Calculated properties

MnBi$_{2}$Te$_{4}$, two-dimensional crystal by DFT-HSE06 => ionization energy 5.40 eV
4H-ZnS by DFT-PBE => volume 20.2 Å³ per atom; vs measured: volume = 19.81 Å³/atom (4-layer polytype, diffraction)